First-principles data

crystal  symmetry  functional  result  measured
YNi₄Rh  #216  r²SCAN  site moments (Y) -0.09 μB; site moments (Ni) 0.63 μB; site moments (Rh) 0.65 μB  -
Hf2VAl  P4/mmm  r²SCAN  site moments (Hf) -0.04 μB; site moments (V) 1.82 μB  -
Mg₂NiRh₅B₂  #127  r²SCAN  site moments (Ni) 1.01 μB  -
Y₄Sc₃  #148  r²SCAN  site moments (Sc) 0.20 μB  -
C16H16CuO4  P-1  r²SCAN+rVV10  site moments (Cu) 0.64 μB  -
NiIr₄CuGa₂  #123  r²SCAN  site moments (Ni) 1.15 μB; site moments (Ir) 0.25 μB  -
CdMnCr4Se8  F-43m  r²SCAN  site moments (Mn) 4.26 μB; site moments (Cr) 2.99 μB  -
Fr₅PuO₆  #12  r²SCAN+rVV10  site moments (Pu) 1.20 μB  -
NiRh₄Pd  #123  r²SCAN  site moments (Ni) 0.96 μB; site moments (Pd) 0.27 μB  -
Cu₃ZnFe₄O₁₂  #204  r²SCAN+U  site moments (Cu) 0.08 μB  -
EuPt2  Fd-3m  r²SCAN  site moments (Eu) 6.82 μB; site moments (Pt) -0.04 μB  ordered moment 7 μB (single crystal, for Eu, magnetization)
MnNpBr₆  #148  r²SCAN+U  site moments (Mn) 4.56 μB; site moments (Np) 3.06 μB  -
AgPbMn2Cl8  P-1  r²SCAN+U+rVV10  site moments (Ag) -0.21 μB; site moments (Mn) 4.35 μB  -
Li₂CeYSe₄  #10  r²SCAN  site moments (Ce) 1.01 μB  -
TlCuTcF₆  #149  r²SCAN  site moments (Cu) 0.11 μB; site moments (Tc) 1.68 μB; site moments (F) 0.06 μB  -
TlCaPuBr₆  #163  r²SCAN+U  site moments (Pu) 4.81 μB  -